formula	space group	case	functional	enthalpy of formation [eV/atom]	lab value
LiCaHg	#44	-	PBEsol	-0.4	-
metaboric acid	#166	-	r²SCAN	-1.3	HBO2 (phase not stated): formation enthalpy = -794.25 kJ/mol, or -2.058 eV/atom (298.15 K)
Zr₃Al₂	#136	-	r²SCAN	-0.4	formation enthalpy = -245 kJ/mol (tetragonal Al2Zr3 type (tP20), 298 K, solution calorimetry in liquid Al)
Tl₂Sr(SeO₄)₂	#166	-	r²SCAN	-1.3	-
Ti2InB2	P63/mmc	-	r2SCAN+rVV10	-0.8	-
Ga₄SiS₄	#205	-	r2SCAN+rVV10	-0.7	-
lithium metathiogermanate	#12	-	r²SCAN	-0.9	-
Hf₂ZnC	#194	-	PBE	-0.5	-
SnBrF	Cmce	-	r2SCAN+rVV10	-1.6	-
lithium tungsten oxide	#13	-	r²SCAN	-2.4	Li2WO4 (R-3): formation enthalpy = -1603 kJ/mol, or -2.373 eV/atom
Sr2WO5	Pna21	-	r²SCAN	-3.0	-
LaNi₂N₂	#119	-	r²SCAN	-0.4	-
Li₅Zn₂Si₂	#164	-	r2SCAN+rVV10	-0.3	-
Na2AuN3	I4/mmm	-	r²SCAN	-0.1	-
Zr6MoPb2	P-62m	-	PBE	-0.1	-
manganese phosphorus trisulfide	#12	-	r2SCAN+rVV10	-0.7	-
IrTe	#194	no spin	r2SCAN+rVV10	0.1	-
MgZrCu₂	#225	-	r²SCAN	-0.2	-
K₃CuI₄	#217	-	r2SCAN+rVV10	-1.3	-
SrAs	R-3m	-	r2SCAN+rVV10	-1.2	-
BaGa₂I₄	#139	-	r2SCAN+rVV10	-1.0	-
Cu₂Si₉P₅	#25	-	r²SCAN	-0.1	-
Ba₄O₃(O₂)	#6	-	r²SCAN	-2.5	-
LuCuSn	#186	-	r²SCAN	-0.6	-